Calculated properties

crystal & symmetry & case & functional & remark & result & lab value \\
\hline
Sr3MoO6 & Cmc21 & - & r2SCAN meta-GGA & - & incompressibility 47 GPa & - \\
MgCo₂Mn₂O₈ & Imm2, no. 44 & - & r²SCAN+U & - & MFP above which phonons contribute half of κ_L at 300 K from the Boltzmann transport equation with r²SCAN+U 158.8 nm; relative weight of four-phonon processes in the scattering of heat-conducting phonons at 300 K (r2SCAN+U Boltzmann transport) 1.9 % & - \\
Ag₄CdGe₂S₇ & Cc, no. 9 & - & r²SCAN+rVV10, harmonic & - & lowest cell-doubling phonon frequency (r2SCAN, negative if imaginary) 17 cm-1; frequency of the top phonon branch at Γ at the r2SCAN level, ignoring LO-TO splitting 420 cm-1; lowest Γ-point optical phonon frequency (r2SCAN, negative if imaginary) 24 cm-1; mode-averaged phonon frequency ω_avg from the r2SCAN meta-GGA 182 cm-1; zero-point vibrational energy (ZPVE) from the r2SCAN meta-GGA 33.9 meV per atom; edge wavenumber ratio ν_high/ν_low for the first gap in the r2SCAN lattice vibration spectrum (1 in the absence of a gap) 1.11 & - \\
BiInS₃ & Pnma, no. 62 & - & vdW-DF-cx & - & theoretical density 5.90 g cm⁻³ & - \\
CuHg₂GaS₄ & I4̄, no. 82 & - & Boltzmann equation in r²SCAN & - & Wigner coherence term as a fraction of the total lattice thermal conductivity at 300 K (r2SCAN, Boltzmann transport) 11.52 %; ratio of the largest to the smallest principal lattice thermal conductivity at 300 K calculated with r2SCAN 1.03; r2SCAN phonon thermal conductivity κ_ph in the direction of poorest heat conduction at 300 K 0.87 W/(m K); r2SCAN average phonon linewidth-to-frequency ratio at 300 K 3.7 %; directionally averaged lattice thermal conductivity κ_L at 300 K from the r2SCAN phonon BTE 0.89 W/(m K) & - \\
Ag2BeSnS4 & I-4 & - & an optimally tuned hybrid (PBE-based) & - & tuned percentage of short-range HF exchange 27.0 %; Wannier spread Ω of the orbital used for tuning 2.12 Å² & - \\
Rb₂TeO₃ & C2/m, no. 12 & - & HSE06 hybrid DFT & without LO-TO splitting & highest-frequency Γ mode without LO–TO splitting 793 cm-1 & - \\
GeCl₄ & P2₁/c, no. 14 & - & r²SCAN+rVV10 & - & E_f -1.16 eV/atom & - \\
Zn₃BeTe₄ & P4̄3m, no. 215 & - & a fit to the RPA's screening (on r²SCAN's bands) & - & screening parameter μ 1.18 Å⁻¹ & - \\
ZnMoN2 & P63/mmc & - & r2SCAN meta-GGA & - & magnetic moment 0.00 μ_B/atom & - \\
Sb₂SeS₂ & R3̄m, no. 166 & - & HSE06+D3 & - & computed bandgap energy 0.69 eV & Sb2SeS2 (alloy, Pnma): band gap 1.42 eV (film, optical transmission) \\
Nb₂NiSi₂ (121) surface & Immm, no. 71 & spin-unpolarized & r2SCAN meta-GGA & - & E_vac − E_F 4.44 eV & - \\
Zn₂Sn₃O₈ & C2/m, no. 12 & - & r2SCAN meta-GGA & - & mean atomic volume 12.3 Å^3/atom & - \\
In₂S₃ & R3̄c, no. 167 & - & HSE06 hybrid DFT & - & p-type Fermi surface complexity factor calculated with the HSE06 hybrid functional 6.3; HSE06 hole effective mass along the lightest direction 0.86 mₑ; largest principal hole effective mass (HSE06) 1.04 mₑ; minimum same-k energy spacing between the topmost valence band and the next near the valence band maximum in HSE06 0.04 eV; assured valence-band Fermi surface complexity factor N_v*K* from HSE06 6.3; assured DOS mass m_d* for holes from HSE06 3.09 mₑ & - \\
ScNi2 & Fd-3m & (110) surface, no spin & r2SCAN meta-GGA & - & γ_surf 2.12 J/m^2 & - \\
AgAuCd₂ & Fm3̄m, no. 225 & - & G0W0 from r²SCAN & - & excited-electron lifetime at 2 eV from one-shot GW 29.0 fs; electron inelastic mean free path λ at 2 eV in the G0W0 approximation 35.6 nm; electron inelastic mean free path λ at 5 eV in the G0W0 approximation 5.9 nm; G0W0 hole lifetime at 2 eV 14.0 fs; hole IMFP at 2 eV (G0W0) 16.5 nm & - \\